Calculated properties

Crystal, Space group, Case, Method, Calculated band gap [eV], experimental value
ZnCN2, I-4m2, -, DD-r2SCANH with spin-orbit coupling, 5.45, ZnCN2 (I-42d): band gap 4.32 eV (indirect gap)
LaBe2B2O6F, Pmn21, -, DD-r2SCANH with spin-orbit coupling, 8.80, -
Cs2PdI2Cl4, I4/mmm, -, hybrid DFT (HSE06), 1.52, -
Sn3GeSe4, Pm, -, r2SCAN+rVV10, 0.77, -
Nb4Mo2C5, C2/m, -, DFT (r2SCAN), 0.00, -
Ba3Zn2Ge4, P-62m, -, DFT (r2SCAN), 0.00, -
CdI2-type MgI2, P-3m1, -, hybrid DFT (HSE06), 4.46, -
KOF, I4mm, -, hybrid DFT (HSE06), 5.13, -
CsHgBSe3, Cmcm, -, HSEsol, 1.93, -
La2CuSbS5, Pnma, -, hybrid DFT (HSE06), 1.17, La2CuSbS5 (Ima2): band gap 2.06 eV
NaH, Fm-3m, -, r2SCAN+rVV10, 4.37, -
NaLiMo2O2Br2F8, P-1, -, hybrid DFT (HSE06), 2.22, -
GaSnSbO6, P42nm, -, hybrid DFT (HSE06), 3.03, -
K4RuF6, R-3c, -, hybrid DFT (HSE06), 3.97, -
PbSnGeTe3, P3m1, -, hybrid DFT (HSE06), 0.73, -
Sr3(BO3)P, P63/mmc, -, DFT (r2SCAN), 2.57, -
orthorhombic InVO4, -, -, r2SCAN+rVV10, 3.58, -
RaNiO3, P63/mmc, -, hybrid DFT (HSE06), 0.80, -
ZrSn3O8, Pmmm, -, hybrid DFT (HSE06), 3.36, -
La4ON2, R-3m, -, vdW-DF3-opt2, 0.00, -
MgNi2Ga, P63/mmc, spin-unpolarized, DFT (r2SCAN), 0.00, -
KHgSbTe3, P21/c, -, G0W0 with spin-orbit coupling, 1.78, -
ZnBiSb, P41212, -, hybrid DFT (HSE06), 1.11, -
Ti2NbO5N, P21/c, -, DFT (r2SCAN), 2.39, -
IrZnIn2, P42/mnm, -, hybrid DFT (HSE06), 0.46, -
TlNbO2F2, P31m, -, hybrid DFT (HSE06), 4.26, -
AlBO3, P-62c, -, GW (G0W0 from r2SCAN), 9.62, -
SiB4O8, Pba2, -, DD-r2SCANH, 11.58, -
Na2InAlSn4, P21, -, hybrid DFT (HSE06), 0.60, -
TiVTc2, Fm-3m, -, DFT (r2SCAN), 0.00, -
LiTcO2, R-3m, -, SCAN, 0.00, -
Au2SbAsTe2, P1, -, hybrid DFT (HSE06), 0.00, -